Crystal, Symmetry, System, Theory, Remark, Result, experimental value
La2CoNi, R3m, "(11-20) surface, 4.0 Å film", PBEsol, doubtful: the cell's symmetry or starting geometry may have kept it from a lower structure, density of states within about 0.2 eV of the Fermi level 1.242 states/eV per atom, -
GeSb₂Te₄, No. 160, "two-dimensional crystal, 2 layers", LDA, doubtful, work function 4.48 eV, -
CaGe₂Pd₂, No. 139, -, MACE-MPA-0 (machine-learned potential), -, energy of formation -0.72 eV/atom, -
CoNi3Si8, Pmmm, "Fe substituting for Ni (site 2 of 2), 1 in 6", PET-OMat-S (machine-learned potential), -, substitution energy -0.21 eV, -
Cs₅NaO₁₂Rb₆, No. 25, -, MACE-MPA-0 (machine-learned potential), -, volume 25.5 Å³/atom, -
O₄ScTa(010) slab, No. 2, 10.2 Å film, revTPSS, doubtful: it includes the strain energy of another functional's geometry, surface energy 1.94 J/m2, -
Mo₂NbO₈V, No. 47, -, PBEsol, doubtful, lattice constant a 2.771 Å; lattice constant b 6.789 Å; lattice constant c 6.866 Å, -
AlGa5Se3S3, -, sheet, HSE03, doubtful, ionization energy 5.91 eV, -
ZnSiO3, C2/m, "N substituting for O (next to 2 Si and 1 Zn), 1 in 18", B3LYP+D3(BJ)-ATM, -, calculated gap between filled and empty levels 3.398 eV; net spin moment of the cell 1 μB; largest spin moment on one atom 0.625 μB, -
Sc2O3, R-3c, -, PBEsol, -, volume 11.5 Å³/atom, "Sc2O3 (Ia-3): volume = 11.89 Å³/atom (296 K, diffraction)"
Hf₂O₈TiZr, No. 6, "neutral hafnium self-interstitial (Hfᵢ), 24-atom cell", PBEsol, -, calculated widest gap near the Fermi level 2.790 eV; calculated gap between filled and empty levels 0.000 eV, -
AsIn₃P₂, No. 156, "neutral phosphorus-on-arsenic antisite defect (P_As), 24-atom cell, from the pure elements", PBE, -, defect formation energy -0.08 eV, -
CdHgMgSe₄Zn, No. 39, -, r2SCAN, -, mean electron mass 0.11 m_e, -
CaCuP(112̄0) slab, No. 194, 8.1 Å film, PBE, -, calculated band gap 0.73 eV, "CaCuP (hexagonal, planar Cu-P sheets, P63/mmc): band gap = 0.9 eV (film, optical transmission and reflection)"
AlCu(101̄0) slab, No. 166, 5.6 Å film, PBE, -, mean distance to the nearest neighbour 2.515 Å; distance between the film's outermost nuclei 4.801 Å; shortest distance between two atoms 2.474 Å, -
ordered W₀.₅Mo₀.₅(100) slab, No. 65, 4.7 Å film, PBEsol, -, surface energy 4.14 J/m2, -